Simulation summary

compound, space group, case, theory, atomic volume [Å³ per atom], measured
Al8As3N5, I-4m2, -, PBEsol, 14.2, -
TiV5Al2C4, P3m1, -, r²SCAN+rVV10, 11.1, -
tetragonal W4Ru, I4/m, -, PET-OMAD-S (machine-learned potential), 15.3, -
tetragonal ordered Mg0.2Hg0.4Zn0.4Se, I-4m2, -, r2SCAN, 26.0, -
Hf2SnSe6, P-3m1, +0.5% biaxial strain in the (0001) plane, HSE06+D3, 26.2, -
orthorhombic SnGe4Si, Imm2, at 4.5 GPa, HSE06, 22.9, -
cubic LiPF6, Fm-3m, -, PBEsol, 12.3, -
tetragonal CoNi2Ga3, P4/mmm, -, r2SCAN, 11.8, -
orthorhombic In2Ga4PAs5, Pmm2, -, r2SCAN, 24.1, -
hexagonal CuZnAs, P6_3mc, +2.4% biaxial strain in the (11-20) plane, PBEsol, 17.9, -
hexagonal Ti4ZnInO2, P-6m2, -, HISS, 13.3, -
LaNi2PN, Cmcm, -, LDA, 13.1, -
In3GaS3Se3, R3, -2% biaxial strain in the (0001) plane, LDA, 21.8, -
orthorhombic Hg3Zn2Al, Cmmm, -, r2SCAN, 19.8, -
orthorhombic ordered ScSb0.2As0.8, Immm, -, PBEsol, 20.7, -
tetragonal ordered KMgSb0.5P0.5, P4mm, 1 + 1 superlattice, PBEsol, 27.9, -
Pb3Si2, R-3m, -, optB88-vdW, 33.6, -
monoclinic VP2, C2/m, -, MACE-MPA-0 (machine-learned potential), 13.5, -
BaSrRhGe, R3m, -, HSE06, 35.1, -
Mg4GeSe4S, Cm, -, PET-OMAD-S (machine-learned potential), 20.0, -
cubic Xe, Pm-3n, -, vdW-DF2, 65.9, -
triclinic LiC2HO2, P-1, +1.5% uniaxial strain along [100], PET-MAD-S 1.6 (machine-learned potential), 9.9, "unstrained LiC2HO2 (P-1): volume = 9.79 Å³/atom (120 K, diffraction)"
cubic LiTaOsGe, F-43m, -, PET-OMat-S (machine-learned potential), 14.6, -
tetragonal ordered Zn0.8Hg0.2O, I4/m, -, LAK, 11.2, -
trigonal CdZn2Te3, P3m1, -, PET-OMat-S (machine-learned potential), 31.7, -
orthorhombic LiInS2, Pmn2_1, -, PBEsol, 22.5, LiInS2 (Pna21): volume = 22.43 Å³/atom (diffraction)
Cu3PS4, P-43m, -, PBEsol, 16.8, Cu3PS4 (Pmn21): volume = 17.52 Å³/atom (diffraction)
trigonal NbMoSSe3, P3m1, -, rVV10, 21.4, -
Pb2HfZrO6, P1, -, r2SCAN, 14.5, -
tetragonal WAl, P4/nmm, -, PET-OMAD-S (machine-learned potential), 15.2, -
AgSc2AsSe2, I-4m2, -, HSE06, 28.0, -
tetragonal Ti4WPd3, P4/mmm, -, r²SCAN+SOC, 15.7, -